DFT results

compound, space group, system, method, remark, result, experimental value
CdGeTeO6(11-20) surface, "P312, no. 149", 10.1 Å film, MACE-MPA-0 (machine-learned potential), -, surface energy per unit area 1.08 J/m², -
HoIn3, Pm-3m, "(111) surface, 5.3 Å film", BEEF-vdW, -, surface energy per unit area 0.58 J/m², -
LaCu2Zn4, "I4/mmm, no. 139", "Ca_La center, 1 in 4", DFT (PBEsol), -, D(E) averaged from about 0.4 eV below to about 0.4 eV above EF 0.301 states/eV per atom, -
Cu2GeTeSe2, "Cmc21, no. 36", -, MACE-MPA-0 (machine-learned potential), -, formation energy -0.21 eV/atom, -
NiCuAl2, P4/mmm, "(110) surface, 4.1 Å film", DFT (r2SCAN), -, D(E) averaged from about 0.2 eV below to about 0.2 eV above EF 0.322 states/eV per atom, -
CdPtGe, "Pnma, no. 62", -, PET-OMAD-S (machine-learned potential), doubtful: it relaxed to a cell whose proportions differ from the given one's by over 8%, incompressibility 119 GPa, -
TiVW, "P4/nmm, no. 129", -, DFT (PBEsol), -, volume per atom 14.9 Å³ per atom, -
CaMg2Cu4(100) surface, "I4/mcm, no. 140", 7.7 Å film, hybrid DFT (HSE06), -, calculated Eg 0.00 eV, -
Ba8AuIn2(001) surface, "C2/m, no. 12", 7.6 Å film, PET-OMAD-S (machine-learned potential), -, surface energy per unit area 0.35 J/m², -
NiAu4Ag, "P4/mmm, no. 123", -, hybrid DFT (HSE06), doubtful: it includes the strain energy of another functional's geometry, formation energy 0.04 eV/atom, -
Hf2VS6, R-3, -, r2SCAN+rVV10, doubtful: it includes the strain energy of another functional's geometry, formation energy -1.57 eV/atom, -
Sc3RuCo2Ga3, "P31m, no. 157", "neutral Ru_Ga center, 27-atom cell, from the pure elements", SOGGA, doubtful: it includes the strain energy of another functional's geometry, ΔEf 1.75 eV, -
MgCdZnTe3, Cm, "(010) surface, 8.9 Å film", HISS+SOC, -, ionization energy 6.05 eV, -
Rh4Pt5Zn(101) surface, "P4/mmm, no. 123", 8.1 Å film, WC, doubtful: it includes the strain energy of another functional's geometry, surface energy per unit area 2.55 J/m², -
Mo2SeS3, Pm, -, HSE06+D3, -, calculated Eg 1.50 eV, "Mo2SeS3 (alloy, P63/mmc): optical gap = 1.79 eV (1 layer, photoluminescence)"
NbWMo2(100) surface, "Immm, no. 71", 6.3 Å film, r2SCAN+SOC, -, E_vac − EF 4.02 eV, -